First-principles data

With DFT (r2SCAN), we obtain for La3NPBi(001) in P2_1/m, #11 (thickness t = 9.3 Å) a calculated lowest direct band-gap energy E_dir of 0.167 eV.
With HSEsol, we obtain for the (11-20) surface of SrSnS3 in R-3 (10.2 Å film) a calculated lowest direct band-gap energy E_dir of 1.931 eV.
Calculations on HgZn2S2Te in Imm2, #44 with HISS+SOC yield a calculated lowest direct band-gap energy E_dir of 1.315 eV.
In the lab, ZnSe (F-43m) shows a band gap of 2.82 eV. With hybrid DFT (HSE06), we obtain for ZnSe in P4_2/mnm, #136 a calculated lowest direct band-gap energy E_dir of 2.560 eV.
Calculations on the (010) surface of In2ZrF6 in C2/m (15.5 Å film) with HSE12s yield a calculated lowest direct band-gap energy E_dir of 4.114 eV.
Calculations on pyrite-type GeN2(001) (thickness t = 9.4 Å) with hybrid DFT (HSE06) yield a calculated lowest direct band-gap energy E_dir of 2.924 eV.
Calculations on CdZn3S3Se in Cm with N12-SX yield a calculated lowest direct band-gap energy E_dir of 2.764 eV.
Calculations on Ga2BAs2Sb(100) in Imm2, #44 (thickness t = 9.7 Å) with hybrid DFT (HSE06) yield a calculated lowest direct band-gap energy E_dir of 1.507 eV.
With HISS, we obtain for BaI4 in P-1 a calculated lowest direct band-gap energy E_dir of 2.659 eV and a hole effective mass (harmonic mean over directions) of 0.555 mₑ.
Calculations on KAs(001) in P2_12_12_1, #19 (thickness t = 5.8 Å) with hybrid DFT (HSE06) yield a calculated lowest direct band-gap energy E_dir of 1.328 eV.
Calculations on K2NaNbO4(100) in I-4, #82 (thickness t = 8.6 Å) with DFT (PBEsol) yield a calculated lowest direct band-gap energy E_dir of 3.416 eV.
With hybrid DFT (HSE06), we obtain for layered LiRhO2(11-20) in R-3m, #166 (thickness t = 9.1 Å) a calculated lowest direct band-gap energy E_dir of 1.143 eV.
With DFT (LDA), we obtain for Sr2AuN(110) in P2_1/m, #11 (thickness t = 8.9 Å) (remark: doubtful: the gap is so narrow that the bands may be crossed or inverted) a calculated lowest direct band-gap energy E_dir of 0.127 eV.
Measurements on bulk TeO2 (alpha-TeO2 (paratellurite), P41212) find a smallest direct gap of 3.79 eV (powder, diffuse reflectance spectroscopy). With HSE03, we obtain for alpha-TeO2(100) (thickness t = 7.3 Å) a calculated lowest direct band-gap energy E_dir of 4.036 eV.
With sX-LDA, we obtain for a (100) thin film of ordered Cd0.5Hg0.5S (around 10 Å thick, {110} surface in the parent cubic setting) a calculated lowest direct band-gap energy E_dir of 1.619 eV.
Calculations on ZnAlPS(11-20) in R3m, #160 (thickness t = 17.2 Å) with DFT (PBEsol) yield a calculated lowest direct band-gap energy E_dir of 2.122 eV.